crystal & symmetry & system & observed & theory & remark & result \\
\hline
W₄P & P4̄m2 & - & - & r2SCAN & - & modulus of elasticity in shear 141 GPa; modulus of elasticity 364 GPa \\
chalcopyrite silver gallium selenide & - & - & band gap = 1.7 eV (optical absorption edge) & HSE06 & - & calculated Eg 1.4 eV \\
Fe₂Co₃Ca₂O₁₀ & C2 & - & - & r2SCAN & - & E_form -1.9 eV per atom \\
HfRaBr₆ & R3̄ & - & - & HSE06 & - & calculated direct band gap 4.17 eV \\
GaMn₂ & P6/mmm & - & GaMn2 (D022, I4/mmm): saturation moment per atom = 0.47 μB & PBE & - & magnetization M 0.0 Bohr magnetons per atom \\
SrHI & P4/nmm & start: HSE06 & - & derived from G₀W₀@HSE06 & - & Eg(G0W0) − Eg(HSE06) 1.32 eV \\
YbBrF & P4/nmm & - & - & PBE0 & - & calculated direct band gap 3.61 eV; ρ 6.78 g/cc; energy relative to competing phases -23 meV/atom \\
IrCsO₄ & Pbcm & - & - & r2SCAN & - & calculated Eg 0.0 eV \\
Na2LiPS4 & I-42m & - & - & HSE06 & - & magnetization M 0.0 Bohr magnetons per atom \\
Sn₂AgSbSe₄ & Cmmm & - & - & HSEsol & - & magnetization M 0.0 Bohr magnetons per atom \\
cesium hexachloropalladate(IV) & Fm3̄m & - & - & r2SCAN & - & ρ 3.54 g/cc; energy relative to competing phases -65 meV/atom; cohesive energy per atom 2.93 eV per atom \\
Mn₂NiCaO₆ & Cmmm & - & - & r²SCAN+U & the magnetic order is undecided & max. atomic moment 2.69 Bohr magnetons; Js 0.69 T; energy gain of the FM state over the most stable alternative spin configuration 0.7 meV per magnetic atom \\